Computed values

1. Cl6 Hg1 Na2 Sn1 in No. 146: HSE06 (remark: doubtful: it includes the strain energy of another functional's geometry) formation energy -1.25 eV per atom
2. As1 Ga4 Te3 in No. 65: PET-OMAD-S (machine-learned potential) formation energy -0.17 eV per atom
3. Al1 Au5 Mn1 in No. 123: AM05 (remark: doubtful: it includes the strain energy of another functional's geometry) formation energy -0.12 eV per atom
4. RuNi8 in I4/mmm: TM (remark: doubtful: it includes the strain energy of another functional's geometry) formation energy 0.05 eV per atom
5. Cu2 Ga2 La1 in No. 129: SCAN (remark: doubtful: it includes the strain energy of another functional's geometry) formation energy -0.53 eV per atom
6. In2 Ni3 in No. 70: SevenNet-l3i5 (machine-learned potential) formation energy 0.09 eV per atom
7. B2 Mo1 V1 in No. 9: PBEsol formation energy -0.73 eV per atom
8. S1 Sn2 Te7 V2 in No. 156: r²SCAN+D3(BJ) formation energy -0.18 eV per atom
9. VWS2Se2 in P-3m1: rVV10 formation energy -0.75 eV per atom
10. Sr2CdZnO2Se2 in P3m1: MACE-MPA-0 (machine-learned potential) formation energy -1.80 eV per atom
11. As1 B2 In2 P3 in No. 156: RPA@r²SCAN formation energy 0.01 eV per atom
12. CIN in Pmmn: r²SCAN+D3(BJ) (remark: doubtful: it relaxed to a cell whose proportions differ from the given one's by over 8%) formation energy 0.42 eV per atom [experiment: CIN (R3m): formation enthalpy = 166.2 kJ/mol, or 0.5742 eV/atom (298 K)]
13. Cl1 Nd1 O4 Sb2 in No. 123: MACE-MPA-0 (machine-learned potential) formation energy -2.11 eV per atom
14. Te3As4 in R-3m: BEEF-vdW (remark: doubtful: it includes the strain energy of another functional's geometry) formation energy 0.06 eV per atom
15. Ag1 Cu2 Ni3 Sn2 in No. 160: WC (remark: doubtful: it includes the strain energy of another functional's geometry) formation energy 0.02 eV per atom
16. Ag6 Bi1 Sb1 Se4 Te4 in No. 1: PET-MAD-S 1.6 (machine-learned potential) formation energy -0.08 eV per atom
17. Ba2 Fe1 O6 Ru1 in No. 225: HSE06 (remark: doubtful: it includes the strain energy of another functional's geometry) formation energy -2.08 eV per atom
18. TiMn2Te6 in P-3m1: rev-vdW-DF2 formation energy -0.36 eV per atom
19. Ag2 B1 In1 S4 in No. 82: optPBE-vdW formation energy -0.43 eV per atom
20. Cu3 Nb1 Se3 Te1 in No. 160: SCAN (remark: doubtful: it includes the strain energy of another functional's geometry) formation energy -0.51 eV per atom
21. Hf2S3Se in Pm: LDA (remark: doubtful: it includes the strain energy of another functional's geometry) formation energy -1.61 eV per atom
22. B11 TiAg: WC (remark: doubtful: it includes the strain energy of another functional's geometry) formation energy -0.09 eV per atom [experiment: formation enthalpy = -3.199 kJ/mol (powder, direct synthesis calorimetry)]
23. CaSnS2 in P4/mmm: RPA@r²SCAN (remark: doubtful: it includes the strain energy of another functional's geometry) formation energy -1.49 eV per atom
24. As2 Cs1 Li4 Rb1 in No. 25: WC formation energy -0.65 eV per atom